DFT results

Compound & Space group & System & experiment & Functional & Result \\
\hline
EuYIr2As4 & Immm & - & - & PBE+U & largest spin moment on one atom 6.680 μB \\
nickelous fluoride (NiF₂) & R3̄m, no. 166 & at a pressure of 3 GPa & NiF2 (P42/mnm) at ambient pressure: ordered moment 1.99 μB (for Ni, at a low temperature) & DFT (LDA) & largest spin moment on one atom 1.626 μB \\
TiMnO₄ & Cmmm, no. 65 & - & - & LAK & largest spin moment on one atom 2.859 μB \\
Cs2RbFeF5 & P4/mbm & - & - & PBE+U & largest spin moment on one atom 3.770 μB \\
Li₃Fe₄ZnO₈ & P1̄, no. 2 & - & - & PBE+U & largest spin moment on one atom 4.270 μB \\
Hf2TiVO8 & P2 & -2.4% uniaxial strain along [010] & - & DFT-PBEsol & largest spin moment on one atom 0.932 μB; energy relative to the unstrained cell 3.192 meV/atom; uniaxial stress, positive in tension -3.296 GPa \\
Nb₄Mo₆Mn₅ & P4₂/mnm, no. 136 & - & - & DFT-PBE & largest spin moment on one atom 1.060 μB \\
Ba₄SrMn₅O₁₅ & P4/mmm, no. 123 & - & - & PBE+U & largest spin moment on one atom 3.700 μB \\